NbCuO3 (space group R-3) by DFT-r2SCAN (remark: doubtful: it includes the strain energy of another functional's geometry) → ΔH_f -2.12 eV/atom
CoY (space group Cmcm) by PBEsol+DMFT → largest persistent d-electron local moment in the paramagnet 0.224 μ_B, maximum equal-time d-shell moment 1.445 μ_B, m*/m_band 1.396
Fe3Co4Mn3 (space group P3m1) by MACE-MPA-0 (machine-learned potential) → lowest q = 0 optical phonon frequency ν_opt (minus sign if imaginary) 42.20 1/cm
Cd2Zn5S4Se3 (space group R3m) by DFT-PBEsol → cell volume per atom 22.1 A^3/atom
Sc3S4 (space group Cmmm) by PET-MAD-S 1.6 (machine-learned potential) → incompressibility 73 GPa
C12H12I4CuN2 (space group P-1) by r2SCAN+D3(BJ) → cell volume per atom 13.6 A^3/atom
BaSrTi2O6 (space group P4mm) by HSEsol → computed smallest valence-to-conduction band gap at the same k-point 3.567 eV; vs measured: BaSrTi2O6 (alloy, Pm-3m): smallest direct gap 3.96 eV (film, optical transmittance)
anticotunnite lithia, biaxial ε_∥ = -3%, (100) plane by AM05 (remark: doubtful) → hole conductivity effective mass (directional harmonic mean) 1.447 m_0
AlCuAgPt (space group Pmmm) by WC → N(E) within ~0.2 eV of E_F 0.364 states/eV per atom, average Fermi velocity 7.221 10⁵ m/s
LuSbO4 (space group I41/amd) by N12 → cell volume per atom 14.0 A^3/atom
IrCr2 (space group Fd-3m) by DFT-r2SCAN → a-axis lattice constant 6.631 Å, volumetric mass density 13.49 g/cm^3, average nearest-neighbor distance ⟨d_NN⟩ 2.479 Å, minimum first-shell distance around Ir 2.749 Å, longest center-to-vertex distance in the Ir coordination polyhedron 2.871 Å
W2S3 (space group P21/m), biaxial ε_∥ = +1%, (001) plane by DFT-r2SCAN → longest center-to-vertex distance in the W coordination polyhedron 2.831 Å, strain perpendicular to the (001) plane -0.650 %
TiTaCa2O6 (space group R3) by DFT-PBEsol → ΔH_f -3.12 eV/atom
V5Si (space group Cmmm) by DFT-r2SCAN → computed band gap 0.00 eV
ZnCu2Sc (space group Fm-3m) by mBEEF → cell volume per atom 14.6 A^3/atom
CaSnC2O6 (space group R-3), +1.5% biaxial strain in the (0001) plane by DFT (LDA) → average electron effective mass 1.10 m_0